We ran DFT-r2SCAN on LaNiGa [P-62m] and found that its magnetization M is 0.00 μB per atom.
When the potassium cobalt fluoride K₂CoF₆ [Fm3̄m] is calculated with r2SCAN+U, the formation enthalpy is -2.42 eV/atom.
We ran DFT-r2SCAN on the cesium rubidium oxide CsRbO [Pmn2₁] and found that its cell volume per atom is 29.5 Å³/atom.
When the radium yttrium protactinium oxide Ra₂YPaO₆ [I4/m] (temperature: 1600) is calculated with PET-MAD, by heating in classical dynamics, the onset temperature of the first change in average crystal symmetry in MD heating runs using a universal machine-learning potential is 150 K.
When the tantalum rhodium germanide TaRhGe [F4̄3m] is calculated with DFT-r2SCAN, the mass per unit volume is 11.33 g cm⁻³, the energy relative to the most stable decomposition products is -109 meV per atom and the cohesive energy of the solid is 6.38 eV/atom.
We ran r2SCAN+D4 on INO [Pmc2₁] and found that its magnetization M is 0.00 μB per atom.
We ran PBE0 on EuSiF6 [R-3m] and found that its E_g (PBE0) is 5.41 eV.
We ran derived from r2SCAN and from the RPA on formation and cohesion (on PBEsol's orbitals) on the strontium titanium nitride SrTiN₂ [P4/nmm] and found that its RPA formation energy minus that of the density functional is 0.19 eV/atom.
When PtIrO4 [I41md] is calculated with DFT-r2SCAN (remark: the magnetic order is undecided), the highest magnetic moment on any atom is 0.24 μ_B, the magnetization is 0.10 T, the absolute value of the spin polarization at E_F is 13 % and the E(lowest non-FM order) − E(FM) is 0.3 meV per magnetic atom.
We ran r2SCANh on BaO₆Sb₂ [P3̄1m] and found that its cell volume per atom is 15.7 Å³/atom. As measured, it has a volume of 15.59 Å³/atom (294 K, diffraction).
We ran r2SCAN+U on the cobalt iodide CoI₆ [I4̄] (remark: the magnetic order is undecided) and found that its highest magnetic moment on any atom is 2.60 μ_B, its magnetization is 0.07 T and its E(lowest non-FM order) − E(FM) is 0.0 meV per magnetic atom.
We ran DFT-r2SCAN on Ba2SnWO6 [R3] and found that its mass per unit volume is 6.61 g cm⁻³, its energy relative to the most stable decomposition products is 145 meV per atom and its cohesive energy of the solid is 5.75 eV/atom.